{"formula": "Al2Cu", "sg": "P-3m1", "case": "Zn substituting for Al, doped with 12.5% zinc", "xc": "DFT-LDA", "electronic density of states near the Fermi level (within about 0.4 eV) [states/eV per atom]": 0.275}
{"formula": "Au3Cu(110)", "sg": "P4/mmm", "case": "6.1 Å thick", "xc": "DFT (PBEsol)", "average nearest-neighbor distance ⟨d_NN⟩ [Å]": 2.689, "separation of the film's two opposite outermost atomic planes [Å]": 4.021, "minimum distance between any two atoms [Å]": 2.608}
{"formula": "brucite-type H2FeO2", "case": "two-dimensional crystal, 5L", "xc": "rev-vdW-DF2", "z_max − z_min of the atomic positions [Å]": 22.88, "average layer spacing d_avg [Å]": 4.685}
{"formula": "HfZrTiN3", "sg": "P3m1", "case": "Bi substituting for Ti, substitution level 1/4", "xc": "r2SCAN meta-GGA", "electronic density of states near the Fermi level (within about 0.4 eV) [states/eV per atom]": 0.357}
{"formula": "cubic perovskite strontium titanate", "case": "F substituting for O, substitution level 1/24", "xc": "optB88-vdW", "remark": "doubtful: it includes the strain energy of another functional's geometry", "energy of substitution [eV]": -0.4}
{"formula": "ScInO3(11-20)", "sg": "R3c", "case": "8.0 Å thick", "xc": "DFT-LDA", "γ_surf [J/m²]": 1.6}
{"formula": "GeSiN2O", "sg": "P21", "case": "(100) surface, 19.3 Å film", "xc": "revPBE", "conduction band minimum below the vacuum level [eV]": 3.6}
{"formula": "SbGaSe2S", "case": "sheet", "xc": "DFT (PBEsol)", "calculated band gap [eV]": 0.6}
{"formula": "dihafnium sulfide", "sg": "P6_3/mmc", "xc": "DFT (PBE)", "length of lattice vector a [Å]": 3.383, "cell parameter along the c axis [Å]": 11.79, "experimental value": "a = 3.374, c = 11.788 Å (hexagonal)"}
{"formula": "PbSnTe2", "sg": "P-1", "case": "neutral Pb vacancy, 32-atom cell, μ_i = μ_i(pure element)", "xc": "DFT (PBE)", "formation energy E_f [eV]": 1.2}
{"formula": "Al2PAs", "sg": "P3m1", "case": "Hg substituting for Al (next to 3 As and 1 P), 1 in 18", "xc": "MACE-MPA-0 (machine-learned potential)", "energy of substitution [eV]": 2.0}
{"formula": "InGaAl2Se6", "sg": "R3", "case": "neutral Se vacancy (site 1 of 2), 30 atoms per supercell", "xc": "PBE0", "calculated largest gap near E_F [eV]": 1.980, "calculated HOMO-LUMO gap [eV]": 1.980}
{"formula": "GeHf2O6", "sg": "C222", "case": "N substituting for O (next to 2 Hf), doped with 16.7% nitrogen", "xc": "DFT (PBE)", "remark": "doubtful", "maximum site-projected spin moment [Bohr magnetons]": 0.530}
{"formula": "PdPtTe2", "sg": "P-3m1", "xc": "DFT (PBEsol)", "electronic density of states near the Fermi level (within about 0.2 eV) [states/eV per atom]": 0.514, "Hill-averaged shear modulus G_H [GPa]": 22.53, "Hill Young's modulus E_H [GPa]": 63.77, "stiffness matrix element C11 [GPa]": 160.1, "stiffness matrix element C12 [GPa]": 121.2, "stiffness matrix element C13 [GPa]": 95.27}
{"formula": "CsAgF3", "sg": "I4/mcm", "case": "(100) surface, 12.6 Å film", "xc": "r2SCAN meta-GGA", "electronic density of states near the Fermi level (within about 0.2 eV) [states/eV per atom]": 0.226}
{"formula": "BaSrF4", "sg": "P4/nmm", "case": "(100) surface, 8.4 Å film", "xc": "DFT (PBEsol)", "conduction band minimum below the vacuum level [eV]": 0.9}
{"formula": "ZnTa2O6", "sg": "C2", "case": "(001) surface, 11.7 Å film", "xc": "DFT (PBEsol)", "average nearest-neighbor distance ⟨d_NN⟩ [Å]": 1.867, "separation of the film's two opposite outermost atomic planes [Å]": 11.50, "minimum distance between any two atoms [Å]": 1.788}
{"formula": "Ti3SeS2(010)", "sg": "Cm", "case": "4.9 Å thick", "xc": "r2SCAN meta-GGA", "electronic density of states near the Fermi level (within about 0.2 eV) [states/eV per atom]": 0.798}
{"formula": "Mn3Ir(0001)", "sg": "P6_3/mmc", "case": "8.0 Å thick", "xc": "DFT (PBEsol)", "remark": "doubtful", "γ_surf [J/m²]": 3.1}
{"formula": "Al2B4P3N3", "sg": "C2", "xc": "r2SCAN meta-GGA", "average distance d_avg from N to the 2 nearest atoms [Å]": 1.562, "average distance d_avg from P to the 2 nearest atoms [Å]": 1.955}
{"formula": "B20 AuBe(001)", "case": "9.3 Å thick", "xc": "DFT (PBEsol)", "electronic density of states near the Fermi level (within about 0.2 eV) [states/eV per atom]": 0.263}
{"formula": "silver indium telluride", "sg": "P-4m2", "xc": "MACE-MPA-0 (machine-learned potential)", "stiffness matrix element C44 [GPa]": 15.25, "Poisson's ratio from the Hill-averaged bulk and shear moduli": 0.366, "longitudinal sound speed in the polycrystalline material [km s⁻¹]": 2.950, "isotropic aggregate V_S [km s⁻¹]": 1.356, "Debye temperature Θ_D from the average sound velocity [K]": 139.0, "experimental value": "AgInTe2 (I-42d): longitudinal speed of sound 3.125 km/s (polycrystal, 295 K, ultrasonic pulse-echo), Debye temperature 156 K (calorimetric, low-temperature heat capacity); AgInTe2 (diamond-like, I-42d): transverse speed of sound 1.516 km/s (ceramic, ultrasonic resonance interference)"}
{"formula": "KFe2S3", "sg": "Cmcm", "xc": "BLYP", "remark": "doubtful", "electronic density of states near the Fermi level (within about 0.4 eV) [states/eV per atom]": 0.602}
{"formula": "Ti2C", "sg": "C2/m", "case": "O substituting for C, 1 in 12", "xc": "DFT (PBE)", "length of lattice vector a [Å]": 5.329, "b-axis lattice constant [Å]": 3.078, "cell parameter along the c axis [Å]": 5.132, "average nearest-neighbor distance at the 6-coordinate dopant site [Å]": 2.120, "relative change in volume per atom [%]": -0.579}
{"formula": "Sn2Ge2SeS7", "case": "two-dimensional crystal", "xc": "DFT (PBEsol)", "remark": "doubtful", "IP [eV]": 6.4}
{"formula": "1T-tin diselenide", "sg": "P-3m1", "case": "two-dimensional crystal, 5L", "xc": "HSE06 hybrid DFT", "calculated minimum vertical band gap [eV]": 1.465, "experimental value": "bulk SnSe2 (CdI2 type (C6), P-3m1): smallest direct gap 1.62 eV (direct transition, optical absorption)"}
{"formula": "Mg3Zn2O5", "sg": "I4/mmm", "case": "neutral Zn-on-Mg antisite defect (site 2 of 2), 50-atom cell, μ_i = μ_i(pure element)", "xc": "r2SCAN meta-GGA", "formation energy E_f [eV]": 2.8}
{"formula": "La2LuScO6", "sg": "P3m1", "xc": "r2SCAN meta-GGA", "highest Γ-point phonon frequency of the simulation cell [1/cm]": 642.3}
{"formula": "In2AlN3(100)", "sg": "Cmc2_1", "case": "15.4 Å thick", "xc": "DFT (PBE)", "average nearest-neighbor distance ⟨d_NN⟩ [Å]": 1.987, "separation of the film's two opposite outermost atomic planes [Å]": 13.50, "minimum distance between any two atoms [Å]": 1.889}
{"formula": "diamond-cubic Ge", "sg": "Fd-3m", "case": "(001) surface, 7.1 Å film, hydrogen-capped", "xc": "MS2", "calculated band gap [eV]": 1.9}
{"formula": "Cu2NI(100)", "sg": "C2", "case": "9.3 Å thick", "xc": "DFT (PBEsol)", "remark": "doubtful", "work function φ [eV]": 5.5}
{"formula": "zinc-blende GaN", "sg": "F-43m", "case": "(110) surface, 6.4 Å film", "xc": "PET-OMat-S (machine-learned potential)", "γ_surf [J/m²]": 1.7}